First-principles data

4H-Ag [P63/mmc], (10-10) surface / r²SCAN / specific surface energy 0.96 J/m² [lab value: Ag (Fm-3m): mean surface energy = 1.14 J/m² (crystal-vapor)]
HfZr₂ intermetallic [#8], (2 0 1̄) slab / r²SCAN / specific surface energy 2.08 J/m²
DyCoGa5 [P4/mmm] / r²SCAN / mass density 8.04 g cm⁻³ / energy relative to competing phases -2 meV per atom / density of states at the Fermi level 0.26 per eV per atom
Si(111) surface with 2/3 ML of H and 1/3 ML of Cl at a strain of −1% / VASP (HSE06) / ionization energy 5.45 eV / EA 4.38 eV
Y2O2BrCl [R3m] / r²SCAN+rVV10 / STH binding energy 0.39 eV / separation between the STH level and the top of the valence band 1.44 eV
PaPd₂Bi intermetallic [#225] / r²SCAN / heat of formation -0.49 eV per atom
α-GeTe [R3m] / vdW-DF3-opt2 / heat of formation -0.11 eV per atom [lab value: formation enthalpy = -7.8 kcal/mol (298 K)]
brucite Mg(OH)2 [P-3m1] / HSE / theoretical minimum direct band gap 6.45 eV
AlBrSe₂Tl₂ [#67] / HSE06+D3 / heat of formation -0.82 eV per atom
Th2N2S [P-3m1] / r²SCAN+rVV10 / mass density 9.04 g cm⁻³ / energy relative to competing phases -284 meV per atom / atomization energy per atom 7.39 eV per atom [lab value: density = 9.04 g/cm³ (Ce2O2S type, X-ray density, X-ray diffraction)]
O-bridged dimer NC-Si-O-Si-F / VASP (PBE, initial state) / shift of the nitrogen 1s core level -0.89 eV
HfO2: monoclinic HfO2 with 1 Al and 1 H added, and 1 Hf and 2 O removed, structure 462991 / our DFT code (PBEsol) / E_rel (start = 0) -3.10 eV
O₂STeU₂ [#99] / r²SCAN (remark: the magnetic order is undecided) / maximum on-site magnetic moment 1.87 μ_B / J_s 0.40 T / magnitude of the spin polarisation P at the Fermi energy 100 % / FM stabilisation energy against the most favourable competing order 1 meV per magnetic atom
HS-Si-Si(O)(O)-CH₃ dimer configuration at ε = −0.5% / Quantum ESPRESSO (PBE, equivalent core) / ΔE_B(Si 2p) of the left atom 0.63 eV
SiTeTh [#129] / HSE / theoretical band gap 0.00 eV
LiSmCu2P2 [P-3m1], (0001) surface, another cut / r²SCAN / specific surface energy 0.81 J/m²
titanium tantalum molybdenum boride TiTaMoB₆ [#187] / r²SCAN / heat of formation -0.72 eV per atom
MoS₂ with Ta impurities at 10^19 cm⁻³, grown at 700 °C under conditions corresponding to 0.1 on a scale from anion-poor (0) to anion-rich (1) / VASP (PBEsol with hybrid band edges) (remark: an upper limit) / log₁₀(compensating charge density/cm⁻³) 12
Lu₂O₂Po (0 0 1) surface [#139] / r²SCAN+rVV10 / specific surface energy 0.77 J/m²
LiVO2(OH)2 [Fdd2] / r²SCAN / volume 9.3 Å³/atom
ZnSe with Li impurities at 10^19.5 cm⁻³, grown at 1000 °C under conditions corresponding to 1 on a scale from anion-poor (0) to anion-rich (1) / HSE (33% exact exchange) defect energies with mass action (remark: in holes, at the solubility limit) / log10 of the doping limit per cubic centimeter 18.57
PbBiReO7 [P-3] / r²SCAN+rVV10 / net magnetization 0.00 μB/atom
rock-salt OZn [#225] / r²SCAN / volume 9.7 Å³/atom [lab value: OZn (P63mc): volume = 11.90 Å³/atom (293 K, diffraction)]
AlHF2 [P-1] / r²SCAN / theoretical minimum direct band gap 5.18 eV